First-principles data

r2SCAN+rVV10 run on monoclinic Bi3AsTe3 (#11) finished: ΔHf = -0.13 eV/atom
phonons alone in r2SCAN, at 300 K run on tetragonal Ga4ZnNi (#123), spin-orbit: if heavy finished: ρph(300 K) from r2SCAN with any SOC correction = 15.16 μΩ·cm, electron MFP at room temperature (r²SCAN, incl. SOC correction if any) = 8.1 nm
r2SCAN run on tetragonal GaNi4Zr4Ge2As(102) slab (#121), NSP calculation finished: surface energy per unit area = 2.17 J m⁻²
r2SCAN run on tetragonal AlMnSi (#107) finished: bulk modulus B = 188 GPa
r2SCAN run on trigonal SnTi2Al2Si2O13 (#149), temperature: 300 finished: max. principal κL (300 K, BTE, r2SCAN) = 16.21 W/(m·K), average lattice thermal conductivity κL at room temperature without isotope scattering (Boltzmann transport equation, r2SCAN) = 14.58 W/(m·K), proportion of heat-carrying phonon scattering due to four-phonon interactions in an r2SCAN BTE calculation at room temperature = 3.0 %, r2SCAN BTE mean free path Λ50 at 50% thermal conductivity accumulation at room temperature = 132.4 nm, r2SCAN phonon thermal conductivity in the a direction at room temperature from Boltzmann transport theory = 16.21 W/(m·K), lattice thermal cond. κ_latt ∥ b (T = 300 K, r2SCAN, Boltzmann eq.) = 16.21 W/(m·K)
r2SCAN run on tetragonal AlCuS2 (#112) finished: ΔHf = -0.97 eV/atom
DD-r2SCANH with spin-orbit coupling run on ZnBe3Se4 (P63mc) finished: bandgap difference (lowest direct − fundamental, DD-r2SCANH) = 0.00 eV
r2SCAN+rVV10 run on NaIn5Te8 (I-4m2), (001) surface finished: surface energy per unit area = 0.34 J m⁻²
r2SCAN+U run on cubic Ti3Bi4O12 (#220) finished: elastic shear modulus = 31 GPa, elastic modulus = 74 GPa
r2SCAN run on tetragonal ZnAgPd2(110) slab (#139) finished: WF = 4.52 eV
r2SCAN+rVV10 run on rhombohedral ErOCl (#166) finished: ΔHf = -3.57 eV/atom; vs experiment: formation enthalpy -1003 kJ/mol (powder, 298 K, oxide melt drop solution calorimetry)
r2SCAN run on orthorhombic AlTbB4 (#65) finished: theoretical density = 6.19 g cm⁻³, energy relative to competing phases = 16 meV atom⁻¹, density of states at the Fermi energy = 0.11 per eV per atom